Calculated properties

HSE run on Al3RhS6 in R3 finished: calculated band-gap energy = 2.53 eV
r2SCAN+rVV10 run on Bi2RuSbO6(SeO4)2 in P-31c finished: calculated band-gap energy = 1.06 eV
HSE run on Mg2GeSe4 in I-4 finished: calculated band-gap energy = 2.61 eV [experiment: Mg2GeSe4 (orthorhombic, Pnma): band gap 2.02 eV (single crystal)]
HSE run on Ba4Bi2O in I4mm finished: calculated band-gap energy = 1.11 eV
HSE run on Cs5Ti4O6F9 in P63/mmc, spin-unpolarized finished: calculated band-gap energy = 4.45 eV
r²SCAN run on BaZr6Ta2Sb4S24 in P-31m finished: calculated band-gap energy = 1.40 eV
HSE run on BeGe20Si10N40 in Pm finished: calculated band-gap energy = 3.96 eV
HSE run on SrZn2N2 in P63/mmc finished: calculated band-gap energy = 1.43 eV [experiment: SrZn2N2 (P-3m1): band gap 1.6 eV (powder)]
r2SCANh run on TaIrSi in F-43m finished: calculated band-gap energy = 1.49 eV
r²SCAN run on FrScTe2 in C2/c finished: calculated band-gap energy = 2.13 eV
G0W0 with spin-orbit coupling run on ordered Mg0.5Cd0.5Te in I-42d finished: calculated band-gap energy = 2.69 eV
HSE run on ordered Nd2Te0.5Se2.5 in P21/m (remark: 4f levels left out) finished: calculated band-gap energy = 0.64 eV
HSE run on B2SeS in R3m finished: calculated band-gap energy = 3.49 eV
HSE run on CdZn2S3 in Cmc21 finished: calculated band-gap energy = 2.86 eV
r2SCAN+rVV10 run on LiAs5O12 in Pm finished: calculated band-gap energy = 3.48 eV
r2SCAN+rVV10 run on NaAgGeS3 in Cc finished: calculated band-gap energy = 1.87 eV